DFT results

Cd1 S2 Zn1 [P-4m2], -4.5% (001) biaxial strain, out-of-plane dimension fixed by DFT (PBE) → mean NN distance 2.348 Å, min. Cd–1NN distance 2.482 Å, maximum distance from Cd to its first-shell neighbors 2.482 Å
Ga5 In1 N5 Sb1 [P3m1] by MACE-MPA-0 (machine-learned potential) → elastic tensor component C44 5.08 GPa, isotropic Poisson ratio (VRH) 0.338
Fe2 Ni1 Pt1 [Pmmm] by PET-OMat-S (machine-learned potential) → lowest optical phonon frequency at Γ (imaginary shown as negative) 135.2 cm⁻¹
Cd1 Cs6 Ni1 O2 [P-6m2] by MACE-MPA-0 (machine-learned potential) → lowest optical phonon frequency at Γ (imaginary shown as negative) -26.57 cm⁻¹
cubic perovskite calcium stannate by HSE06@PBE → theoretical Eg^dir 4.018 eV
InAlN2 [P3m1], on the lattice of InGaN2 by DFT (PBEsol) → directional harmonic mean hole mass ⟨1/mh*⟩⁻¹ 0.364 m₀
27R-SiC [R3m], -1% biaxial strain in the (0001) plane by GFN1-xTB (tight binding) → theoretical energy band gap 2.30 eV [expt.: unstrained SiC (8H, P63mc): band gap 2.86 eV (indirect, exciton gap)]
B1 Ba1 Cl2 Ga1 O3 [P6_3/m] by DFT (PBE) (remark: doubtful: it includes the strain energy of another functional's geometry) → heat of formation -2.12 eV/atom
Ag5 O6 Pb1 Sn1 [P312], under uniaxial strain of -0.75% in the [11-20] direction by RPBE → D(E) averaged from about 0.4 eV below to about 0.4 eV above EF 0.124 states/eV per atom
MgZnPI [P3m1] by r2SCAN meta-GGA → lowest optical phonon frequency at Γ (imaginary shown as negative) 56.42 cm⁻¹
Mo2 Se8 Ta1 W1 [Cm], under uniaxial strain of +1.5% in the [010] direction by DFT-LDA (remark: doubtful) → D(E) averaged from about 0.4 eV below to about 0.4 eV above EF 0.266 states/eV per atom
Al1 Bi2 Fe1 O6 [P4/mmm] by MACE-MPA-0 (machine-learned potential) → elastic tensor component C44 96.88 GPa, isotropic Poisson ratio (VRH) 0.230, polycrystalline longitudinal elastic wave velocity vl 5.434 km/s, polycrystalline shear wave velocity 3.218 km/s, Debye characteristic temperature from elastic data 469.0 K
FeSe (iron selenide), nanosheet, in-plane εxx = εyy = -1.5% by DFT (PBE) (remark: doubtful) → D(E) averaged from about 0.2 eV below to about 0.2 eV above EF 0.737 states/eV per atom, E(ε) − E(0) 3.943 meV/atom, mean in-plane stress (σxx + σyy)/2 (negative in compression) -1.283 N/m
Ge (germanium) by SevenNet-l3i5 (machine-learned potential) → mean atomic volume 23.8 Å^3/atom [expt.: volume 22.63 Å³/atom (diffraction)]
La2 Pb1 S4 [I-42d], under uniaxial strain of -3% in the [110] direction by PET-MAD-S 1.6+D3(BJ) (machine-learned potential) → E(ε) − E(0) 3.755 meV/atom, uniaxial stress (tension positive) -1.677 GPa
Mo3 Se5 Te3 W1 [P3m1], at 8 GPa by rev-vdW-DF2 → volume change -11.04 %
cubic perovskite cadmium zirconate by MS2 (remark: doubtful) → D(E) averaged from about 0.2 eV below to about 0.2 eV above EF 0.057 states/eV per atom
Mo1 Si6 W2 [C2/m] by r²SCAN+SOC → D(E) averaged from about 0.2 eV below to about 0.2 eV above EF 0.071 states/eV per atom
N3 Nb1 Ti2 [C2/m] by DFT-LDA (remark: without LO-TO splitting) → highest Γ-point phonon frequency 628 cm⁻¹
C5 Si4 Sn1 [P3m1] by MACE-MPA-0 (machine-learned potential) → mean atomic volume 11.6 Å^3/atom
Ge1 O4 Si1 [Cmmm], under uniaxial strain of -0.8% in the [100] direction by HSE06@PBE → theoretical energy band gap 5.09 eV
Pb2 S1 Se1 [P-4m2] by DFT (PBEsol) (remark: doubtful: the gap is so narrow that the bands may be inverted) → directional harmonic mean hole mass ⟨1/mh*⟩⁻¹ 0.557 m₀
Hf2 Mo1 Si4 Ti1 [Pmmm], at 8 GPa by r2SCAN meta-GGA → a 3.635 Å, lattice parameter b 4.431 Å, lattice parameter c 7.448 Å, mass per unit volume 8.487 g/cc, mean NN distance 2.570 Å, min. Mo–1NN distance 2.548 Å
2H-NbS2 [P63/mmc], at 8 GPa by PBE+D3(BJ) → D(E) averaged from about 0.2 eV below to about 0.2 eV above EF 0.829 states/eV per atom
Ca2 F2 O1 [Cmmm], at 3 GPa by DFT (PBEsol) (remark: doubtful) → directional harmonic mean hole mass ⟨1/mh*⟩⁻¹ 2.482 m₀
Ca4 Ge1 N4 [P2_1/c], biaxial ε∥ = +1.5%, (010) plane by DFT (PBEsol) → mean atomic volume 15.5 Å^3/atom
Ge1 Se1 Sn1 Te1, nanosheet, uniaxial strain εxx = +1%, x ∥ shortest lattice vector by DFT-LDA (remark: doubtful) → ionization energy 5.05 eV
Ge1 Se1 Sn4 Te4 [R3m], at 4.5 GPa by DFT (PBE) → mean atomic volume 28.1 Å^3/atom
Hf2 Ti7 [Amm2], +3% [100] uniaxial strain, lateral dimensions fixed by DFT (PBE) → theoretical energy band gap 0.00 eV
Hf1 O6 Sn1 Zn2 [R3] by revPBE (remark: doubtful: it includes the strain energy of another functional's geometry) → heat of formation -1.91 eV/atom
Na2 O3 Ta1 [C2/m] by optB86b-vdW → CBM effective mass 2.02 m₀
Hf1 S4 Zr1 [P-4m2] by DFT (PBEsol) → mean atomic volume 19.9 Å^3/atom